Fe13Si2 in P-1, Pb substituting for Si, 1 in 4
functional: r²SCAN
cell length a: 4.087 Å
unit cell dimension b: 6.471 Å
lattice parameter c: 7.429 Å
mean dopant–neighbour distance over the 8 closest atoms: 2.624 Å
relative change in mean atomic volume: 4.033 %

FeGa₂MnRu₄ in P4/mmm
functional: r²SCAN
cell length a: 4.210 Å
lattice parameter c: 5.957 Å

La2SiO5 in P21/c, Lu substituting for La (8-fold site), 1 in 8
functional: HSE06
cell length a: 9.166 Å
unit cell dimension b: 7.714 Å
lattice parameter c: 6.902 Å
mean dopant–neighbour distance over the 8 closest atoms: 2.420 Å
relative change in mean atomic volume: -1.888 %

triclinic bismuth orthoniobate
functional: GGA-PBEsol
cell length a: 5.518 Å
unit cell dimension b: 7.638 Å
lattice parameter c: 7.850 Å
expt.: a = 5.538, b = 7.618, c = 7.932 Å (single crystal, single-crystal X-ray diffraction, on the paper's own axes)

TiMoSe3Te in P3m1
functional: r²SCAN+D3(BJ)
cell length a: 3.451 Å
lattice parameter c: 13.01 Å

W2B3 in Imm2
functional: r²SCAN
cell length a: 3.035 Å
unit cell dimension b: 3.082 Å
lattice parameter c: 10.37 Å
volumetric mass density: 13.71 g/cc
avg. NN distance r_NN: 1.984 Å
smallest interatomic separation: 1.775 Å

Pd2Ag7 in P-62m, Li substituting for Ag (13-fold site), 1 in 21
functional: r²SCAN
cell length a: 7.858 Å
lattice parameter c: 2.826 Å
mean dopant–neighbour distance over the 13 closest atoms: 2.911 Å
relative change in mean atomic volume: -0.459 %

Ag4TiSe4 in I-42m
functional: r²SCAN
cell length a: 6.221 Å
lattice parameter c: 11.59 Å

rock-salt gallium monotelluride in Fm3̄m, Zn-for-Ga substitution, 1 out of 27
functional: r²SCAN
cell length a: 5.862 Å
mean dopant–neighbour distance over the 6 closest atoms: 2.897 Å
relative change in mean atomic volume: -0.322 %

A15 AuV₃ in Pm3̄n, Mg-for-Au substitution, 1 out of 8
functional: r²SCAN
cell length a: 4.841 Å
mean dopant–neighbour distance over the 12 closest atoms: 2.687 Å
relative change in mean atomic volume: 0.061 %

ScSbSe2Te in P1
functional: rVV10
cell length a: 4.068 Å
unit cell dimension b: 7.130 Å
lattice parameter c: 10.11 Å

CFe₂Ge₂LaY in Cm
functional: r²SCAN
cell length a: 10.88 Å
unit cell dimension b: 4.031 Å
lattice parameter c: 7.012 Å

SiSbSe3 in R-3
functional: r²SCAN+D3(BJ)
cell length a: 6.691 Å
lattice parameter c: 20.36 Å
volumetric mass density: 4.882 g/cc
avg. NN distance r_NN: 2.409 Å
Si–neighbour distance averaged over the 4 closest atoms: 2.286 Å

Ge8Si5C3 in Cm
functional: r²SCAN
cell length a: 6.355 Å
unit cell dimension b: 3.669 Å
lattice parameter c: 24.32 Å

orthorhombic platinum monosilicide in Pnma, Rh-for-Pt substitution, 6.25% Rh substitution
functional: r²SCAN
cell length a: 5.589 Å
unit cell dimension b: 3.598 Å
lattice parameter c: 5.961 Å
mean dopant–neighbour distance over the 10 closest atoms: 2.643 Å
relative change in mean atomic volume: -0.625 %

palladium monoselenide in P4₂/m
functional: GGA-PBEsol
cell length a: 6.713 Å
lattice parameter c: 6.913 Å
expt.: a = 6.72, c = 6.9 Å (tetragonal)

CuSeTl in P4/nmm
functional: r²SCAN+rVV10
cell length a: 4.022 Å
lattice parameter c: 8.307 Å
volumetric mass density: 8.573 g/cc
avg. NN distance r_NN: 2.727 Å
average spacing between adjacent layers: 8.307 Å
expt.: a = 4.087, c = 8.195 Å (X-ray diffraction)

CuLaS₂ in P3m1
functional: r²SCAN
cell length a: 4.104 Å
lattice parameter c: 6.240 Å
volumetric mass density: 4.863 g/cc
avg. NN distance r_NN: 2.460 Å
smallest interatomic separation: 2.284 Å
expt.: CuLaS2 (monoclinic, P21/c): density 5.3 g/cm³ (single crystal, X-ray density)

Ba₃O₉PbTi₂ in Amm2
functional: r²SCAN
cell length a: 12.09 Å
unit cell dimension b: 5.895 Å
lattice parameter c: 5.957 Å

KScTeS in C2/m
functional: r²SCAN
cell length a: 16.23 Å
unit cell dimension b: 4.063 Å
lattice parameter c: 6.888 Å
volumetric mass density: 3.565 g/cc
avg. NN distance r_NN: 2.810 Å
lattice parameter β (conventional cell): 91.21 °

CrMn₆W in Amm2
functional: GGA-PBEsol
cell length a: 4.001 Å
unit cell dimension b: 5.681 Å
lattice parameter c: 8.032 Å
volumetric mass density: 10.29 g/cc
avg. NN distance r_NN: 2.409 Å
Cr–neighbour distance averaged over the 14 closest atoms: 2.623 Å

AlAsIn₆P₆ in R3m, Zn-for-In substitution (site 1 of 6), 1 out of 18
functional: r²SCAN
cell length a: 4.125 Å
lattice parameter c: 71.27 Å
mean dopant–neighbour distance over the 4 closest atoms: 2.394 Å
relative change in mean atomic volume: -1.268 %

Ge₃Si₄Sn₇ in P1
functional: GGA-PBEsol
cell length a: 4.242 Å
unit cell dimension b: 4.243 Å
lattice parameter c: 24.93 Å

Al₃Co₃Ga in R3̄m
functional: GGA-PBEsol
cell length a: 7.944 Å
lattice parameter c: 4.882 Å